First-principles data

Q: What does HSE06 give for monoclinic La₃YSc₂O₉ (Cm)?
A: The computed widest gap near the Fermi level is 5.196 eV and the computed gap between filled and empty levels is 5.196 eV.

Task: estimate the HSE06 result for monoclinic Li₂GeZrSe₄ (P2/m).
Answer: computed widest gap near the Fermi level 0.393 eV and computed gap between filled and empty levels 0.393 eV

Q: What does HISS give for a Ti-for-Sb substitution in rhombohedral KB₂SbO₆ (R3̄) (site fraction 1/4)?
A: The computed widest gap near the Fermi level is 5.095 eV, the computed gap between filled and empty levels is 0.488 eV, the net spin moment of the cell is 1 μB and the largest spin moment on one atom is 0.118 μB.

Q: What does GW (G0W0@r2SCAN) give for orthorhombic Cs₂AgNbSe₄ (Fddd)?
A: The computed widest gap near the Fermi level is 3.365 eV and the computed gap between filled and empty levels is 3.365 eV.

Q: What does HSE06 give for a neutral O vacancy (next to 2 La and 2 Lu) in monoclinic La₄YLuO₉ (Cm) (30-atom host supercell)?
A: The computed widest gap near the Fermi level is 3.542 eV and the computed gap between filled and empty levels is 1.515 eV.

In the lab, GeS2 (phase not stated) shows a band gap of 3.4 eV.
Q: What does r2SCAN0 give for GeS2 (P42/nmc)?
A: The computed widest gap near the Fermi level is 3.235 eV and the computed gap between filled and empty levels is 3.235 eV.

In experiments on undoped PbHfO3 (perovskite, Pbam), the band gap is 3.4 eV (optical measurement).
Task: estimate the PBEsol result for a N-for-O substitution (next to 3 Hf) in triclinic lead hafnate (P1̄) (site fraction 1/18) (remark: doubtful: it relaxed to a cell whose proportions differ from the given one's by over 8%).
Answer: computed widest gap near the Fermi level 2.043 eV and computed gap between filled and empty levels 0.000 eV

Task: estimate the HISS result for a neutral W-on-Te antisite in a sheet of WSTe (48-atom cell).
Answer: computed widest gap near the Fermi level 1.112 eV, computed gap between filled and empty levels 1.112 eV, net spin moment of the cell 2 μB and largest spin moment on one atom 1.532 μB

When undoped In2O3 (Ia-3) is measured, the band gap is 2.61 eV (indirect).
Q: What does DD-RSH-CAM give for a Gd-for-In substitution (site 2 of 2) in bixbyite indium oxide (site fraction 1/16)?
A: The computed widest gap near the Fermi level is 3.825 eV, the computed gap between filled and empty levels is 3.825 eV, the net spin moment of the cell is 7 μB and the largest spin moment on one atom is 6.922 μB.

Q: What does DD-r2SCANH give for monoclinic LaBiO₄ (P2₁/c) (remark: doubtful)?
A: The computed widest gap near the Fermi level is 2.680 eV.

Task: estimate the r²SCAN result for ScCd3InO6 (R3m).
Answer: computed widest gap near the Fermi level 0.811 eV and computed gap between filled and empty levels 0.811 eV

Task: estimate the r²SCAN result for a neutral Zn-on-S antisite in monoclinic H₂ZnSO₅ (C2/c) (36-atom host supercell).
Answer: computed widest gap near the Fermi level 3.458 eV and computed gap between filled and empty levels 0.897 eV